Q: What does rVV10 give for SnMoSe<sub>4</sub> [Pmma] (under an applied pressure of 2 GPa)?
A: The average volume per atom is 23.4 A^3/atom.

Q: What does PET-MAD-S 1.6 (machine-learned potential) give for Mg<sub>5</sub>STe<sub>4</sub> [I4/mmm]?
A: The average volume per atom is 24.8 A^3/atom.

Q: What does PET-OMat-S (machine-learned potential) give for TaWMoP<sub>3</sub> [P3m1]?
A: The average volume per atom is 15.0 A^3/atom.

Task: estimate the revPBE result for anti-CdI2-type tantalum hemicarbide (biaxially strained by -0.5% in the (0001) plane).
Answer: average volume per atom 14.0 A^3/atom
Experiment gives unstrained Ta2C (P-3m1) a volume of 13.77 Å³/atom (293 K, diffraction).

Task: estimate the PET-OMat-S (machine-learned potential) result for CoPtNi<sub>2</sub> [R-3m].
Answer: average volume per atom 12.3 A^3/atom

Q: What does GGA-PBEsol give for TiPtAl<sub>2</sub> [Fm-3m] (under an applied pressure of 4.5 GPa)?
A: The average volume per atom is 14.4 A^3/atom.

Task: estimate the GGA-PBEsol result for 4H-silicon [P6<sub>3</sub>/mmc] (biaxially strained by +3% in the (11-20) plane).
Answer: average volume per atom 21.0 A^3/atom
Experiment gives unstrained Si (Fd-3m) a volume of 20.02 Å³/atom (298 K, diffraction).

Q: What does SevenNet-0 (machine-learned potential) give for Pt<sub>2</sub>NiCu<sub>9</sub> [P4/mmm] (biaxially strained by -3% in the (110) plane)?
A: The average volume per atom is 12.1 A^3/atom.

Q: What does MACE-MPA-0 (machine-learned potential) give for Pt3Pd5 [Cmm2]?
A: The average volume per atom is 15.5 A^3/atom.

Q: What does rVV10 give for SnSiGe<sub>2</sub> [P-4m2]?
A: The average volume per atom is 26.2 A^3/atom.

Q: What does GFN1-xTB (tight binding) give for rock-salt AgCl [Fm-3m] (at 1 GPa)?
A: The average volume per atom is 21.4 A^3/atom.
Experimentally, AgCl (Fm-3m) at ambient pressure has a volume of 21.33 Å³/atom (diffraction).

Q: What does GGA-PBEsol give for CdZnO<sub>2</sub> [R3m]?
A: The average volume per atom is 13.9 A^3/atom.